DFT results

Stillinger-Weber (force field) predicts that ordered ZnS0.5Se0.5 (space group P3m1, trigonal) (+1% biaxial strain in the (11-20) plane) has a mean atomic volume of 21.6 Å³/atom.

SevenNet-l3i5 (machine-learned potential) gives Ta2Se5 (space group Cmmm) (at 0.5 GPa) a mean atomic volume of 28.3 Å³/atom.

PET-OMat-S (machine-learned potential) gives double perovskite Ba2CoWO6 (-0.75% biaxial strain in the (001) plane) a mean atomic volume of 13.9 Å³/atom. Experiment gives unstrained Ba2CoWO6 (Fm-3m) a volume of 13.30 Å³/atom (diffraction).

GGA-PBEsol gives Mg10ZnPb (space group P-62m) (+1.5% biaxial strain in the (0001) plane) a unit-cell edge length a of 5.578 angstrom, a lattice parameter c of 10.01 angstrom, a ρ of 3.175 g/cc, an average nearest-neighbour interatomic distance of 3.064 angstrom, a smallest first-neighbour distance of zinc of 3.009 angstrom and a longest Zn bond length in the first coordination shell of 3.220 angstrom.

GGA-PBEsol predicts that monoclinic nickel tungsten oxide (remark: doubtful) has a m_h* (harmonic average over directions) of 1.596 m_0.

GGA-PBEsol gives HfZrCrN3 (space group P3m1, trigonal) a DOS near E_F (about ±0.4 eV) of 0.307 states/eV per atom and a largest on-site spin moment of 1.956 Bohr magnetons.

PET-OMat-S (machine-learned potential) predicts that MgMnF4 (space group Cmmm, orthorhombic) has a lowest Γ-point phonon frequency excluding acoustic modes (imaginary reported as negative) of 40.79 cm^-1.

GGA-PBEsol gives NiPt (space group P-6m2, hexagonal) a unit-cell edge length a of 2.685 angstrom, a lattice parameter c of 4.184 angstrom, a ρ of 16.14 g/cc and an average nearest-neighbour interatomic distance of 2.603 angstrom.

MACE-MPA-0+D3(BJ) (machine-learned potential) predicts that ScInO3 (space group R3c, rhombohedral) (remark: without LO-TO splitting) has a highest optical phonon frequency at Γ of 623 cm^-1.

PBE+D3(BJ) predicts that copper(I) gallium oxide (CuGaO2) (space group P4mm, tetragonal) has a mean atomic volume of 12.3 Å³/atom. Measurements on CuGaO2 (R-3m) find a volume of 11.32 Å³/atom (diffraction).

GGA-PBEsol predicts that TaInO2 (space group P-6m2, hexagonal) has an E_f of -1.91 eV/atom.

B3LYP gives HfGeO4 (space group P-4m2) (on the lattice of HfZrO4) a theoretical direct band gap of 1.691 eV.

LDA gives PdAuSn8 (space group C222, orthorhombic) (-1.5% uniaxial strain along [010]) a unit-cell edge length a of 6.444 angstrom, a unit cell dimension b of 11.27 angstrom, a lattice parameter c of 6.461 angstrom, a ρ of 8.868 g/cc, an average nearest-neighbour interatomic distance of 2.771 angstrom and a smallest first-neighbour distance of palladium of 2.758 angstrom.

PET-OMat-S (machine-learned potential) predicts that GeSiO4 (space group P21) (-3.6% biaxial strain in the (100) plane, other dimensions held) has an E(ε) − E(0) of 6.373 meV per atom and a direction-averaged in-plane stress σ_ip (positive for tension) of -1.921 GPa.

RPBE predicts that hcp elemental magnesium (space group P6_3/mmc, hexagonal) (at 0.5 GPa) (remark: doubtful) has an average band velocity magnitude at E_F of 9.128 10⁵ m/s.

PBE+D3(BJ) gives tungsten triselenide (WSe3) (space group P4/ncc, tetragonal) (-1% biaxial strain in the (001) plane) a mean atomic volume of 27.7 Å³/atom.

LDA gives Li8HfO6 (space group R-3, rhombohedral) a mean atomic volume of 8.5 Å³/atom.

HSE06@PBE predicts that a sheet of GeO has a theoretical E_g of 4.15 eV.

rigid-ion Morse (force field) gives ordered BaZr0.5Ti0.5O3 (space group Fm-3m, cubic) (+0.8% biaxial strain in the (110) plane) a mean atomic volume of 13.9 Å³/atom.

GGA-PBEsol gives PdNi3 (space group Cmmm, orthorhombic) (-2.4% biaxial strain in the (100) plane) a magnetization M of 0.56 μB per atom. Measurements on unstrained Ni0.75Pd0.25 (alloy, Fm-3m) find a saturation moment per atom of 0.59 μB.

PBE+D3(BJ) gives ordered Hf0.5Ti0.5Cl4 (space group P2, monoclinic) (+3% uniaxial strain along [001], other dimensions held) a theoretical direct band gap of 2.429 eV.

GGA-PBEsol gives LiMg2Co3O8 (space group R3m) a mean atomic volume of 9.5 Å³/atom.

GGA-PBE predicts that tetra-auricupride (AuCu) has a mean atomic volume of 15.0 Å³/atom. In the lab, AuCu (P4/mmm) shows a volume of 14.39 Å³/atom (diffraction).

PBE+rVV10L predicts that ordered Hf0.5Zr0.5 (space group Cmmm, orthorhombic) has a mean atomic volume of 22.3 Å³/atom.